{"formula": "monoclinic bismuth scandium molybdenum oxide Bi₃ScMo₂O₁₂", "sg": "No. 15", "xc": "HSE06", "theoretical smallest direct band-gap energy E_g,dir [eV]": 4.20, "D_calc [g/cm³]": 6.79, "energy above the convex hull of competing phases [meV per atom]": -4}
{"formula": "YGe3N5", "sg": "P-6m2", "xc": "r²SCAN", "theoretical smallest direct band-gap energy E_g,dir [eV]": 0.83}
{"formula": "Si2O3I2", "sg": "P321", "xc": "HSE06", "theoretical smallest direct band-gap energy E_g,dir [eV]": 5.15}
{"formula": "orthorhombic lithium aluminum hydride LiAlH₄", "sg": "No. 50", "xc": "HSE06", "theoretical smallest direct band-gap energy E_g,dir [eV]": 4.12}
{"formula": "monoclinic titanium ruthenium oxide TiRu₂O₇", "sg": "No. 15", "xc": "r²SCAN+rVV10", "theoretical smallest direct band-gap energy E_g,dir [eV]": 0.51}
{"formula": "BeTiN2", "sg": "P3m1", "xc": "HSE06", "theoretical smallest direct band-gap energy E_g,dir [eV]": 3.02}
{"formula": "monoclinic Bi₃SbTe₆", "sg": "No. 11", "xc": "r²SCAN+rVV10", "theoretical smallest direct band-gap energy E_g,dir [eV]": 0.81}
{"formula": "Cu2MgIn2S5", "sg": "Cm", "xc": "HSE06", "theoretical smallest direct band-gap energy E_g,dir [eV]": 1.30, "D_calc [g/cm³]": 4.12, "energy above the convex hull of competing phases [meV per atom]": 19}
{"formula": "monoclinic yttrium platinum selenide Y₂PtSe₄", "sg": "No. 11", "xc": "r²SCAN+rVV10", "theoretical smallest direct band-gap energy E_g,dir [eV]": 0.68}
{"formula": "monoclinic barium iridium oxide BaIrO₄", "sg": "No. 6", "xc": "HSE06", "theoretical smallest direct band-gap energy E_g,dir [eV]": 1.71}
{"formula": "KSrLaTi2ReO9", "sg": "P3m1", "xc": "r²SCAN+U", "theoretical smallest direct band-gap energy E_g,dir [eV]": 0.62}
{"formula": "monoclinic SbAsS₃", "sg": "No. 14", "xc": "HSE06", "theoretical smallest direct band-gap energy E_g,dir [eV]": 2.86, "theoretical E_g (with SOC) [eV]": 2.70, "expt.": "SbAsS3 (amorphous): optical gap = 1.87 eV (film, 298 K, indirect allowed Tauc fit, after 532 nm laser illumination, optical transmission)"}
{"formula": "Al2Mo4O9", "sg": "P321", "xc": "r²SCAN+U", "theoretical smallest direct band-gap energy E_g,dir [eV]": 2.86}
{"formula": "triclinic NaBi₂SbO₆", "sg": "No. 2", "case": "no spin", "xc": "r²SCAN+rVV10", "theoretical smallest direct band-gap energy E_g,dir [eV]": 3.39}
{"formula": "monoclinic iron titanium oxide Fe₂Ti₈O₁₉", "sg": "No. 12", "xc": "r²SCAN+U", "theoretical smallest direct band-gap energy E_g,dir [eV]": 2.08}
{"formula": "monoclinic calcium yttrium antimonide Ca₃Y₂Sb₄", "sg": "No. 14", "xc": "r²SCAN", "theoretical smallest direct band-gap energy E_g,dir [eV]": 0.31}
{"formula": "spinel ZnFe₂O₄", "xc": "r²SCAN+U", "theoretical smallest direct band-gap energy E_g,dir [eV]": 1.91, "expt.": "smallest direct gap = 2.3 eV (spinel, optical)"}
{"formula": "CuO", "sg": "P42/mmc", "xc": "r²SCAN", "theoretical smallest direct band-gap energy E_g,dir [eV]": 0.83}
{"formula": "MgSc₂S₄ thiospinel", "xc": "HSE06", "theoretical smallest direct band-gap energy E_g,dir [eV]": 2.63, "expt.": "band gap = 3.0 eV (powder, 300 K, optical)"}
{"formula": "triclinic Sc₂SiTe₅", "sg": "No. 2", "case": "no spin", "xc": "r²SCAN+rVV10", "theoretical smallest direct band-gap energy E_g,dir [eV]": 0.45}
{"formula": "monoclinic SbSe₂", "sg": "No. 12", "case": "no spin", "xc": "r²SCAN+rVV10", "theoretical smallest direct band-gap energy E_g,dir [eV]": 1.00}
{"formula": "orthorhombic calcium nickel oxide Ca₄NiO₅", "sg": "No. 71", "xc": "r²SCAN+U", "theoretical smallest direct band-gap energy E_g,dir [eV]": 1.85}
{"formula": "tetragonal CO₂", "sg": "No. 136", "xc": "optB86b-vdW", "theoretical smallest direct band-gap energy E_g,dir [eV]": 6.95}
{"formula": "orthorhombic barium lutetium selenide BaLu₂Se₄", "sg": "No. 62", "xc": "r²SCAN", "theoretical smallest direct band-gap energy E_g,dir [eV]": 1.70}